DFT results

Hf2Ti3VN6 in #8, [001] axis strained uniaxially by +1.5% by r2SCAN => calculated band gap 0.00 eV
CsRbAgInF6 in #216 by PBEsol (remark: without LO-TO splitting) => highest phonon wavenumber at q = 0 (without LO–TO splitting) 497 cm⁻¹
Sr2MgWO6 in Fm-3m by AM05 => cell volume per atom 12.4 Å³ per atom
ordered Ta0.5Nb0.5Al5 in #149 by PET-OMAD-S (machine-learned potential) => cell volume per atom 15.9 Å³ per atom
BaGa2H2 in #164, [0001] axis strained uniaxially by -3% by PBEsol (remark: without LO-TO splitting) => highest phonon wavenumber at q = 0 (without LO–TO splitting) 1383 cm⁻¹
Ga2AlAs3 in #44, ε_biax = -1.5% in the (001) plane by HSE06@PBE => calculated band gap 1.78 eV
FeCoB2 in #38 by WC => density of states N(E) averaged over approximately EF ± 0.2 eV 0.637 states/eV per atom, mean Fermi velocity ⟨vF⟩ 2.048 10⁵ m/s, spin polarisation near the Fermi level -30.22 %, highest spin magnetic moment among all atomic sites 0.943 Bohr magnetons
NaTiSSe in #25 by LDA => E_form -1.04 eV per atom
CsYCdSe3 in #63, +1.2% [010]/[001] shear strain by LDA => orientationally averaged effective hole mass (harmonic average) 0.416 m₀, ΔE vs. the undeformed cell 0.154 meV atom⁻¹, shear stress component 0.144 GPa
Ti2NiAl3 in #25 by MACE-MPA-0 (machine-learned potential) => lowest zone-center optical phonon frequency (negative if imaginary) 86.79 cm⁻¹
BaSi6N8 in #44, ε_biax = -1% in the (100) plane by r2SCAN => d_max from Si to its first coordination shell 1.763 Å, out-of-plane strain normal to (100) 0.621 %
NbTa3Si4 in Pmmm by r2SCAN => unit-cell parameter a 3.556 Å, b 3.723 Å, lattice constant c 9.482 Å, volumetric mass density 9.896 g cm⁻³, mean nearest-neighbour (NN) spacing 2.586 Å
SnZnO2 in #36 by rev-vdW-DF2 => calculated direct band gap 1.331 eV
V3Al in #223 by PET-OMAD-S (machine-learned potential) => E_form -0.12 eV per atom
ReNb in Pm-3m, at 4 GPa by PET-OMat-S (machine-learned potential) => arithmetic mean of the Voigt and Reuss shear moduli 131.5 GPa, Hill-averaged Young's modulus 340.5 GPa, C11 478.4 GPa, C12 176.2 GPa, C44 119.8 GPa, ν (Hill average) 0.295
PtNiCu2 in #12, under 3 GPa pressure by PBE => unit-cell parameter a 8.624 Å, b 2.662 Å, lattice constant c 4.441 Å, volumetric mass density 12.66 g cm⁻³, mean nearest-neighbour (NN) spacing 2.547 Å, shortest bond length from Ni to its first coordination sphere 2.552 Å
Ag2InSb in #51 by PBE => density of states N(E) averaged over approximately EF ± 0.2 eV 0.384 states/eV per atom
beta-gallium(III) oxide by PBEsol => cell volume per atom 10.7 Å³ per atom; vs experiment: volume = 10.44 Å³/atom (273 K, diffraction)
Mg6SnZnSe8 in C2/m by PBE => cell volume per atom 21.6 Å³ per atom
2H-gallium phosphide by GW (G0W0 from PBE) => calculated direct band gap 1.895 eV; vs experiment: GaP (wurtzite, P63mc): band gap = 2.13 eV (nanostructure, 4 K)
MgZn2O3 in P3m1, on the lattice of CdZn2O3 by optB86b-vdW => electron effective mass m* 0.20 m₀
HfSnSeS3, sheet, +2% uniaxial strain along a shortest lattice vector, other dimensions held by PBEsol => ionization potential 6.27 eV
Fe2CoPtB4 in #6 by PET-OMat-S (machine-learned potential) => E_form -0.22 eV per atom
Ni5AuSn2 in #38, [010] axis strained uniaxially by -4.5% by PBEsol => density of states N(E) averaged over approximately EF ± 0.2 eV 0.537 states/eV per atom, ΔE vs. the undeformed cell 16.75 meV atom⁻¹, σ_uniaxial (tensile > 0) -9.896 GPa
SbB5N6 in #187 by LDA (remark: doubtful: it includes the strain energy of another functional's geometry) => E_form 0.31 eV per atom
InGa3Al2P6 in P3m1 by SevenNet-0 (machine-learned potential) => arithmetic mean of the Voigt and Reuss shear moduli 28.77 GPa, Hill-averaged Young's modulus 76.18 GPa, C11 114.6 GPa, C12 53.35 GPa, C13 48.14 GPa, C33 120.3 GPa
ScCu2 in I4/mmm by PBEsol => calculated band gap 0.00 eV
PbHfO2S in #123, under 9 GPa pressure by PET-OMat-S (machine-learned potential) => cell volume per atom 16.5 Å³ per atom
CuPt-ordered InGaP2 in R3m, -3.6% biaxial strain in the (10-10) plane by PBE+D3 => calculated band gap 0.49 eV; vs experiment: unstrained InGaP2 (CuPt-ordered, R3m): band gap = 1.8 eV (298 K, spontaneously ordered sample, approximate value)
InAl2Sb3 in #156 by PBEsol => bulk modulus B 50 GPa
LaLuAl2O6 in #121, [110] axis strained uniaxially by +1% by PBE => unit-cell parameter a 5.326 Å, lattice constant c 7.556 Å, volumetric mass density 7.186 g cm⁻³, mean nearest-neighbour (NN) spacing 2.007 Å, shortest bond length from La to its first coordination sphere 2.488 Å, d_max from La to its first coordination shell 2.915 Å
Ga4N3As in #156, [1-100] axis strained uniaxially by -3% by LDA => unit-cell parameter a 3.238 Å, lattice constant c 11.38 Å, volumetric mass density 6.246 g cm⁻³, mean nearest-neighbour (NN) spacing 1.991 Å, shortest bond length from As to its first coordination sphere 2.310 Å, d_max from As to its first coordination shell 2.462 Å